Simulation summary

LaIr₂Al₃(110) slab (Cmcm), 12.3 Å thin film | hybrid DFT (HSE06) | calculated bandgap energy 0.00 eV
NbAgGe2 (P4/nmm) | hybrid DFT (HSE06) | calculated bandgap energy 0.00 eV
CoPdAu₂Sn₄(010) slab (C2/m), 8.3 Å thin film | hybrid DFT (HSE06) | calculated bandgap energy 0.00 eV
AgAlS₂ (Pna2₁) | HISS | calculated bandgap energy 3.89 eV; vs experiment: AgAlS2 (I-42d): band gap = 3.13 eV (single crystal, room-temperature gap)